{"compound": "beta-As2Te3", "space_group": "R-3m", "system": "-4.5% uniaxial strain along [0001]", "method": "rVV10", "remark": "without LO-TO splitting", "highest optical phonon frequency at Γ [cm⁻¹]": 174, "expt.": "unstrained As2Te3 (R-3m): highest zone-centre phonon = 198.3 cm⁻¹ (powder, 295 K, Raman scattering)"}
{"compound": "Ba2SrPbSe4", "space_group": "P2/m", "system": "+0.75% biaxial strain in the (001) plane", "method": "DFT-PBEsol", "remark": "without LO-TO splitting", "highest optical phonon frequency at Γ [cm⁻¹]": 142}
{"compound": "ScNbSe4", "space_group": "C2/m", "method": "LC-ωPBE", "calculated Eg^dir [eV]": 5.601}
{"compound": "TiNb5N6", "space_group": "P-62m", "method": "DFT-HSE06", "calculated electronic band gap [eV]": 0.00}